Computed values

NiPt (R-3m); DFT (PBE); magnetization M: 0.5 μB/atom [experiment: NiPt (disordered, Fm-3m): saturation moment per atom = 0.25 μB (disordered, vibrating sample magnetometer)]
GdAu4C4 (P42/nnm); PBE+U; magnetization M: 0.8 μB/atom
orthorhombic CoMnNiPt (Pmmm), +4.5% (001) biaxial strain; DFT-LDA; magnetization M: 1.1 μB/atom
tetragonal CoNiRu (I4mm), constrained to the FeCoNi lattice; DFT (PBEsol); magnetization M: 0.5 μB/atom
orthorhombic MnNi₅PtRu (Immm); DFT (PBEsol); magnetization M: 1.0 μB/atom
NiAs-type MnTe, spin-polarized, FM; r2SCAN meta-GGA; magnetization M: 2.2 μB/atom
Cr4GaS8 (F-43m); DFT (PBE); magnetization M: 0.8 μB/atom
CsCrP2Te7 (C2); PW91; magnetization M: 0.3 μB/atom
tetragonal BaCoSnTe₄ (I4̄); DFT (PBE); magnetization M: 0.4 μB/atom
tetragonal B₄LaNi₄ (P4₂/n); DFT (PBE); magnetization M: 0.0 μB/atom
monoclinic Fe₄GeSi₄ (P2₁/m); DFT (PBE); magnetization M: 0.3 μB/atom
monoclinic HfO₈TiV₂ (P2), +1.6% (001) biaxial strain; DFT (PBE); magnetization M: 0.2 μB/atom
cubic antiperovskite CMn₃Zn, AFM stacking of FM (111) layers; DFT (PBE); magnetization M: 0.0 μB/atom [experiment: CMn3Zn (cubic perovskite, Pm-3m): saturation moment per atom = 0.942 μB (ferromagnetic cubic phase, extrapolated from 231 K)]
CuAl2O4 (Fd-3m); DFT (PBE) (remark: not the ground state); magnetization M: 0.0 μB/atom
tetragonal AlFe₂Ir (P4/mmm); r2SCAN meta-GGA; magnetization M: 1.2 μB/atom
Co2NCl (P3m1); AM05; magnetization M: 0.3 μB/atom
rhombohedral Co₂MnNi₃O₈ (R3̄m); r2SCAN meta-GGA; magnetization M: 0.1 μB/atom
hexagonal BiMn (P6₃/mmc), -1.5% (112̄0) biaxial strain; DFT (PBE); magnetization M: 1.8 μB/atom [experiment: BiMn (P63/mmc): net moment = 2.05 μB/atom (at 5 K, by magnetometry, on a single crystal)]
Mn2GaAlSn2 (P4mm); SCAN; magnetization M: 1.1 μB/atom
monoclinic Ni₂PdPt (C2/m), [100] axis strained uniaxially by -2%; DFT (PBEsol); magnetization M: 0.5 μB/atom
FeNiB (Fmmm), -1.5% uniaxial strain along [001]; DFT (PBEsol); magnetization M: 0.5 μB/atom
tetragonal FeNiPt₂ (P4/mmm); DFT-LDA; magnetization M: 1.2 μB/atom
rhombohedral FeLiO₂ (R3̄m); DFT (PBEsol); magnetization M: 0.2 μB/atom
ZnCrF6 (R-3); DFT (PBEsol); magnetization M: 0.2 μB/atom
tetragonal FeMoNi₂ (P4/mmm); r2SCAN meta-GGA; magnetization M: 1.0 μB/atom
cubic F₆InK₂Mn (Fm3̄m); r2SCAN meta-GGA; magnetization M: 0.4 μB/atom
monoclinic CrMoSi₂ (P2₁), -0.8% (001) biaxial strain; DFT (PBEsol) (remark: doubtful); magnetization M: 0.1 μB/atom
rhombohedral Cd₃Mn₂Te₅ (R3̄m), AFM stacking of FM (101̄0) layers; r2SCAN meta-GGA; magnetization M: 0.0 μB/atom
hexagonal Cu₃Mn₃P₂Sb (P6̄); DFT (PBE) (remark: not the ground state); magnetization M: 0.9 μB/atom
cubic perovskite F₃MnTl, [001] axis strained uniaxially by +1.5%; r2SCANh; magnetization M: 0.0 μB/atom
CrTe2, sheet, -0.8% uniaxial strain along a shortest lattice vector; DFT-LDA; magnetization M: 0.8 μB/atom
tetragonal Al₂FeLa₃O₉ (P4/mmm), at a pressure of 8 GPa; DFT-LDA (remark: doubtful: the k-mesh, or the interpolation on it, may be too coarse); magnetization M: 0.2 μB/atom